Computed values

TaRuO4 (P2_1/c), +1.2% uniaxial strain parallel to [001] by DFT (PBEsol) → maximum local spin moment 0.443 μB, strain energy Es 1.145 meV atom⁻¹, σ_uniaxial (tensile > 0) 3.210 GPa
MnNiS2 (Fd-3m) by PET-OMat-S (machine-learned potential) → V/N 14.5 Å^3/atom
HfMn6Sn6 (P6/mmm), collinear AFM, moments changing sign from one (0001) plane to the next by DFT (PBEsol) → DOS near EF (about ±0.4 eV) 0.689 states/eV per atom, maximum local spin moment 2.276 μB, energy difference ΔE with respect to the ferromagnetically initialised state 40.31 meV per Mn atom; vs experiment: HfMn6Sn6 (P6/mmm): ordered moment 2.18 μB (powder, for Mn, 2 K, neutron diffraction)
ordered ZnTe0.5Se0.5 (R-3m) by PET-OMat-S (machine-learned potential) → VRH shear modulus G 29.32 GPa, aggregate Young's modulus Y (VRH) 76.74 GPa, polycrystalline Poisson's ratio ν (Hill average) 0.309, speed of sound (longitudinal, polycrystalline) 4.055 km s⁻¹, aggregate shear-wave velocity VS 2.132 km s⁻¹, Debye temperature (elastic) 254.4 K
hexagonal niobium disilicide, -2.4% (0001) biaxial strain by MACE-MPA-0 (machine-learned potential) → V/N 14.2 Å^3/atom; vs experiment: unstrained NbSi2 (P6222): volume 14.60 Å³/atom (diffraction)
cubic Ba2BiTaO6 (Fm-3m), +2% uniaxial strain along [111] by HSE06@PBE → calculated minimum direct band gap 3.690 eV; vs experiment: Ba2BiTaO6 (R-3): band gap 3.2 eV (film, 40 nm, optical absorption)
ordered CdS0.5Se0.5 (P6_3mc), constrained to the Hg2SSe lattice by DFT (PBEsol) → lowest q = 0 optical phonon frequency ν_opt (minus sign if imaginary) 27.70 cm⁻¹
chalcopyrite CuInSe2 (I-42d), +0.75% uniaxial strain along [110] by DFT (PBE) → strain energy Es 0.235 meV atom⁻¹, σ_uniaxial (tensile > 0) 0.438 GPa
In3AlGa2N6 (P31m), -3% uniaxial strain along [0001] by DFT (PBE) → CBM effective mass 0.12 m_e
ordered CdSe0.25Te0.75 (R3m) by TPSS → direction-averaged hole mass mh (harmonic mean) 0.181 m_e
Mo2Cr2CN3 (P-3m1) by DFT-LDA → calculated E_gap 0.00 eV
IrCo2Ni (P4/mmm), pressurized to 8 GPa by MACE-MPA-0 (machine-learned potential) → lowest q = 0 optical phonon frequency ν_opt (minus sign if imaginary) 119.1 cm⁻¹
ordered Sn0.5Ge0.5O2 (Cmmm) by GW (G0W0 from PBEsol) → calculated minimum direct band gap 2.672 eV
Ga2AlPAs2 (P3m1), -1.5% (11-20) biaxial strain by GFN1-xTB (tight binding) → V/N 22.4 Å^3/atom
In3Ga2Al2As7 (R3m) by DFT (PBEsol) → lattice parameter a 4.137 Å, c-axis length 71.04 Å, ρ 5.027 g/cm3, average nearest-neighbor distance ⟨dNN⟩ 2.498 Å, shortest Ga nearest-neighbour distance 2.447 Å, largest Ga–ligand distance in the first coordination shell 2.509 Å
δ-gallium monoselenide, -0.5% uniaxial strain parallel to [11-20] by DFT-LDA → direction-averaged hole mass mh (harmonic mean) 0.213 m_e; vs experiment: GaSe (P63mc): hole mass 1.33 m_e (film, 2 layers, in the basal plane, room-temperature ARPES)